First-principles data

formula & symmetry & system & measured & functional & remark & result \\
\hline
aluminum(III) oxide (111) surface & C2/c & - & - & DFT (r2SCAN) & - & ionization potential 6.25 eV \\
pyrite-type SnO2 & Pa-3 & - & SnO2 (cassiterite (rutile type), P42/mnm): density 6.8 g/cm³; SnO2 (tetragonal, P42/mnm): cohesive energy 1370 kJ/mol (atomization energy at 0 K) & DFT (r2SCAN) & - & density 7.53 g/cm³; energy above competing phases 99 meV/atom; cohesive energy 4.71 eV/atom \\
AgV4S8 & Cm & - & - & DFT (r2SCAN) & - & volume 19.2 Å³/atom \\
B$_{16}$C$_{9}$N$_{13}$ & P$\bar{3}$ & - & - & hybrid DFT (HSE06) & - & theoretical band gap 1.89 eV \\
HgCdZn(SH)S2Cl & P-1 & (001) surface & - & r²SCAN+rVV10 & about 1.2 eV less on a face of like energy & semilocal electron affinity 5.35 eV; semilocal ionisation energy 7.15 eV \\
Ta$_{2}$Cs$_{4}$S$_{11}$ & Pca2$_{1}$ & - & - & r²SCAN+rVV10 & - & density 4.10 g/cm³; energy above competing phases 2 meV/atom; cohesive energy 4.30 eV/atom \\
Bi2SeS2 & Pnma & - & - & vdW-DF-cx & - & formation energy -0.41 eV/atom \\
(C3AsN3BrF7)(C3AsN3F8)3 & P1 & (012) surface & - & r²SCAN+rVV10 & - & surface energy 0.11 J/m2 \\
Zr$_{2}$Sc$_{2}$LuCsN$_{6}$ & P$\bar{3}$m1 & - & - & DFT (r2SCAN) & - & elongation of the equilibrium shape 1; share of the equilibrium shape on its main form of face 96 % \\
Ac2MgHfS6 & P21/c & (010) surface, slab: large & - & the study of adsorption in HSE06+D4 (starting from r²SCAN+rVV10's structures) & - & adsorption energy of CO by HSE06+D4 -0.73 eV \\
SmTlS$_{2}$ (0001) surface & R$\bar{3}$m & - & - & r²SCAN+rVV10 & - & surface energy 0.32 J/m2 \\
cotunnite hafnium(IV) oxide & - & - & HfO2 (monoclinic, P21/c): smallest direct gap 5.61 eV (powder, 300 K, diffuse reflectance), band gap 5.7 eV & hybrid DFT (HSE06) & - & theoretical least direct gap 4.98 eV; theoretical band gap with spin-orbit coupling 4.92 eV \\
magnesium ditantalate & Pbcn & - & MgTa2O6 (P42/mnm): volume 11.38 Å³/atom (diffraction) & DFT (r2SCAN) & - & volume 11.3 Å³/atom \\
Ti$_{3}$AgSe$_{6}$ (10$\bar{1}$2) surface & P$\bar{3}$1m & - & - & DFT (r2SCAN) & - & work function 5.33 eV \\
Ti5Ga2 & P21/m & (010) surface & - & DFT-PBEsol & - & work function 4.45 eV \\
Mo$_{4}$Cs$_{5}$AsO$_{16}$ & P$\bar{1}$ & - & - & DFT (r2SCAN) & - & density 4.35 g/cm³; energy above competing phases 27 meV/atom; cohesive energy 5.00 eV/atom \\
Sn$_{2}$Ru$_{8}$Ti$_{3}$Hf$_{3}$ (211) surface & Pm$\bar{3}$m & - & - & r²SCAN+rVV10 & - & surface energy 2.92 J/m2 \\
Gd4Cu2O & I4/mmm & (102) surface & - & DFT (r2SCAN) & - & surface energy 1.03 J/m2 \\
GaCo$_{3}$Sc$_{2}$ & R$\bar{3}$m & - & - & DFT (r2SCAN) & the magnetic order is undecided & magnetic moment 0.62 μB/atom \\
RbZnAlF6 & Pnma & - & - & DD-RSH-CAM with spin-orbit coupling & - & theoretical excess of the least direct gap over the band gap by DD-RSH-CAM 0.00 eV \\
Pb$_{2}$SbF$_{7}$ & Cmc2$_{1}$ & - & - & DFT (r2SCAN) & - & magnetic moment 0.00 μB/atom \\
Ru$_{3}$Ba$_{6}$O$_{14}$ & P3 & - & - & DFT (r2SCAN) & - & elongation of the equilibrium shape 1; flatness of the equilibrium shape 1.06; share of the equilibrium shape on its main form of face 50 %; mean surface energy of the equilibrium shape 0.42 J/m²; formation energy of a 5 nm particle -2.072 eV per atom; sphericity of the equilibrium shape 0.91 \\
ordered Ge$_{0.75}$Si$_{0.25}$O$_{2}$ (02$\bar{2}$1) surface & P3$_{2}$21 & - & - & DFT (r2SCAN) & - & surface energy 1.43 J/m2 \\
Mg$_{3}$Cu$_{4}$TeO$_{8}$ & R$\bar{3}$m & - & - & r²SCAN+rVV10 & - & magnetic moment 0.00 μB/atom \\
PdMn$_{2}$ & Immm & - & - & DFT (r2SCAN) & - & bulk modulus 115 GPa \\
SnMnRu$_{2}$ & I4/mmm & - & - & DFT (r2SCAN) & - & density 10.43 g/cm³; energy above competing phases 29 meV/atom; cohesive energy 4.96 eV/atom; states at Fermi level 0.52 per eV per atom \\
ZrUY$_{2}$N$_{5}$H (2$\bar{1}$0) surface & P1 & - & - & DFT (r2SCAN) & - & surface energy 0.87 J/m2 \\
AlInS$_{3}$ & P6$_{1}$ & Mg at the Al position (Mg$_{Al}$) & - & r²SCAN, against HSE06's band edges & - & defect's acceptor level, above the valence-band top 0.92 eV; defect's deepest level, from the nearer band edge 0.92 eV \\
Hf$_{2}$RbS$_{4}$ (201) surface & P2$_{1}$/m & - & - & DFT (r2SCAN) & - & surface energy 0.40 J/m2 \\
CuBiS$_{2}$ & Pnma & - & formation enthalpy -138.2 kJ/mol (298 K, EMF) & r²SCAN+D4 & - & formation energy -0.37 eV/atom \\
Zn2InSbN4 & Pmn21 & (010) surface & - & r²SCAN+rVV10 & - & ionization potential 5.71 eV \\
RbNi3In4 & R-3m & - & - & r²SCAN+rVV10 & - & shear modulus 25 GPa; Young's modulus 63 GPa \\